Experimentally, CoSi (P213) has a bulk modulus of 207 GPa. Calculations on cobalt monosilicide (space group C2/m) with PET-OMAD-S (machine-learned potential) yield a bulk modulus of 192 GPa. With GGA-PBEsol, we obtain for hexagonal tungsten silicide (space group P6_222) ((10-10) plane strained biaxially by +1%) an energy relative to the unstrained cell of 4.348 meV/atom and a mean in-plane stress, positive in tension of 5.151 GPa. With GGA-PBEsol, we obtain for K6B2Sb2AsP (space group P1) a bulk modulus of 16 GPa. With GGA-PBEsol, we obtain for Mo3O12W (space group Cm) ((001) plane strained biaxially by -1.2%) (remark: without LO-TO splitting) a highest zone-center phonon frequency of 1024 cm⁻¹. With LDA, we obtain for GeSi5 (space group I-4m2) (external pressure of 1 GPa) a volume of 19.9 Å³ per atom. With GGA-PBEsol, we obtain for K4Na3LiS2Se2 (space group Fmm2) a transverse speed of sound in a polycrystal of 2.335 km/s and an elastic Debye temperature of 261.7 K. With r²SCAN, we obtain for RbRhS2 (space group R-3m) a lowest optical phonon at the zone centre (negative if imaginary) of 82.64 cm⁻¹, a mean lattice thermal conductivity at 300 K of 9.746 W/(m K), a lattice thermal conductivity across the c axis at 300 K of 12.33 W/(m K), a lattice thermal conductivity along the c axis at 300 K of 4.573 W/(m K) and a mean lattice thermal conductivity at 300 K with a single isotope of each element of 9.933 W/(m K). Calculations on CoCsS2 (space group Immm) (-3.6% axial strain in the [001] direction) with MACE-MPA-0 (machine-learned potential) (remark: doubtful: it relaxed to a cell whose proportions differ from the given one's by over 8%) yield a volume of 27.4 Å³ per atom. With PET-OMat-S (machine-learned potential), we obtain for Al3InSb4 (space group P3m1) ((11-20) plane strained biaxially by +2%) (remark: without LO-TO splitting) a highest zone-center phonon frequency of 296 cm⁻¹. With Stillinger-Weber (force field), we obtain for Hg2SSeTe2Zn2 (space group Fmm2) a bulk modulus of 62 GPa. Calculations on Fe2GaNi (space group F-43m) (constrained to the Fe2NiSi lattice) with r2SCAN+rVV10 yield a density of states within about 0.2 eV of the Fermi level of 0.372 states/eV per atom, a mean Fermi velocity of 5.181 10⁵ m/s, a spin polarisation near the Fermi level of -0.91 % and a largest spin moment on one atom of 2.825 μB. Calculations on ClCsF6 (space group R-3) ((0001) plane strained biaxially by -1.6%) with DD-RSH-CAM+SOC yield a calculated band gap of 6.97 eV. Calculations on Hf2W3Mn (space group R-3m) with GGA-PBEsol yield a formation energy of -0.16 eV per atom. With SevenNet-0 (machine-learned potential), we obtain for Ta2NbCN2 (space group Imm2) a shear modulus (Hill average) of 81.16 GPa, a Young's modulus (Hill average) of 220.1 GPa, a Poisson's ratio (Hill average) of 0.356, a longitudinal speed of sound in a polycrystal of 5.606 km/s, a transverse speed of sound in a polycrystal of 2.649 km/s and an elastic Debye temperature of 389.4 K. Experimentally, unstrained GaTe (C2/m) has a volume of 29.94 Å³/atom (diffraction). With HSE, we obtain for rock-salt gallium(II) telluride (space group Fm-3m) (-3% axial strain in the [111] direction) a volume of 25.1 Å³ per atom. With r2SCAN+SOC, we obtain for GeSiTi (space group Cmmm) a volume of 15.1 Å³ per atom.